| crystal | symmetry | functional | calculated energy band gap [eV] | measured |
|---|---|---|---|---|
| RbK2AlF6 | P2_1/c, monoclinic | hybrid DFT (HSE06) | 8.65 | - |
| BaAg2SiF8 | P2/m, monoclinic | hybrid DFT (HSE06) | 4.21 | - |
| Rb2CaSe2 | Ibam, orthorhombic | hybrid DFT (HSE06) | 3.10 | - |
| KIF4 | I4/mcm, tetragonal | DFT (r2SCAN) | 3.45 | - |
| Sr3AlAs3 | Cmce, orthorhombic | hybrid DFT (HSE06) | 1.58 | - |
| EuRhIrSi2 | I-4m2 | DFT (r2SCAN) | 0.00 | - |
| Al2SiTe6 | C2/c | hybrid DFT (HSE06) | 1.90 | - |
| KNaSrCl4 | Imma | hybrid DFT (HSE06) | 6.15 | - |
| CsAgHfSe3 | P2_1/m, monoclinic | hybrid DFT (HSE06) | 1.38 | - |
| ZnCo2S4 | Fd-3m | hybrid DFT (HSE06) | 1.73 | - |
| Mn3VSb2(PO4)6 | R3, rhombohedral | hybrid DFT (HSE06) | 1.72 | - |
| C11H10AgN3O3 | P2/c, monoclinic | hybrid DFT (HSE06) | 3.97 | - |
| SrTa2O6 | P-31m | hybrid DFT (HSE06) | 6.06 | SrTa2O6 (Pnma): band gap 4.4 eV (powder, diffuse-reflection absorption spectroscopy) |
| K3YNp2Te6 | C2/m | hybrid DFT (HSE06) | 1.73 | - |
| Sc3O3(PO4) | R3m, rhombohedral | hybrid DFT (HSE06) | 6.63 | - |
| Cs3Pb2PaTe6 | C2/m, monoclinic | hybrid DFT (HSE06) | 1.99 | - |
| CaUNbO6 | P-31c | r2SCAN+U | 2.13 | - |
| BaCa2V2O8 | R-3m, rhombohedral | hybrid DFT (HSE06) | 5.10 | - |
| Bi2MgPtO6 | P21/c | GW (G₀W₀@r2SCAN) | 2.81 | - |
| Rb2NaRuF6 | Fm-3m, cubic | hybrid DFT (HSE06) | 2.70 | - |
| In2CrBr8 | C2/m | r2SCAN+U+rVV10 | 1.48 | - |
| Cu2ZrTeSe2 | C2/m | hybrid DFT (HSE06) | 0.54 | - |
| Sr2WO5 | Cmcm, orthorhombic | DFT (r2SCAN) | 3.31 | Sr2WO5 (Pna21): band gap 4.0 eV (powder, UV-vis diffuse reflectance) |
| Bi2Pd3O8 | C2/m | hybrid DFT (HSE06) | 1.19 | - |
| K2PtO2 | Cmc2_1, orthorhombic | hybrid DFT (HSE06) | 3.52 | - |
| Na2PdCl4 | P4/ncc, tetragonal | hybrid DFT (HSE06) | 2.91 | - |
| Ca3Au9Ga2 | Pnnm, orthorhombic | DFT (r2SCAN) | 0.00 | - |
| Sr2ScWO6 | P-1, triclinic | r2SCAN+U | 1.03 | - |
| CsPBr3 | P-1, triclinic | hybrid DFT (HSE06) | 2.61 | - |
| NaSi | C2/c, monoclinic | DFT (r2SCAN) | 1.50 | - |
| TeSe | Fddd, orthorhombic | hybrid DFT (HSE06) | 1.11 | Se0.5Te0.5 (alloy, P3121): optical gap 0.75 eV (approximate, nominal composition, optical absorption) |
| Na2Sc2NpSe6 | C2/m, monoclinic | r2SCAN+rVV10 | 1.39 | - |